First-principles data

Compound	Symmetry	Case	Functional	Result	experimental value
GaInS2	R3m	-	HSE06 hybrid DFT	theoretical minimum direct band gap 1.779 eV	-
ordered NaMg0.5Hg0.5F3	R3, no. 146	[1-100] axis strained uniaxially by +0.5%	evGW0@r2SCAN	theoretical minimum direct band gap 7.154 eV	-
ordered K0.25Na0.25Li0.5BeP	C2/m, no. 12	-	HSE06 hybrid DFT	theoretical minimum direct band gap 2.193 eV	-
B5P2AsBi2	C2, no. 5	under 20 GPa	GW (G0W0 from r2SCAN)	theoretical minimum direct band gap 2.144 eV	-
InGa2P2As	I-4m2, no. 119	under 6 GPa	DD-RSH-CAM	theoretical minimum direct band gap 1.921 eV	-
TiSnS4	P3m1, no. 156	-3% (0001) biaxial strain, out-of-plane dimension fixed	HISS	theoretical minimum direct band gap 1.691 eV	-
La3LuO6	P3m1, no. 156	-	DD-RSH-CAM	theoretical minimum direct band gap 6.735 eV	-
Hf2SnTiO8	Cmm2, no. 35	-	DD-RSH-CAM	theoretical minimum direct band gap 5.364 eV	-
indium(I) chloride (InCl)	Cmcm, no. 63	+1.5% (001) biaxial strain, out-of-plane dimension fixed	DD-RSH-CAM	theoretical minimum direct band gap 2.301 eV	-
In2AlP2Sb	Cm, no. 8	lattice parameters set to In2AlP2As values	PBE0	theoretical minimum direct band gap 1.854 eV	-
Ca4GeSe5	I4, no. 79	-	HSEsol	theoretical minimum direct band gap 2.812 eV; harmonic mean of the directional hole effective masses 0.567 m₀	-
ZnIn2Se4	P-42m	+2% biaxial strain in the (001) plane	evGW0@PBEsol	theoretical minimum direct band gap 1.691 eV	unstrained ZnIn2Se4 (alloy, I-42m): smallest direct gap 1.82 eV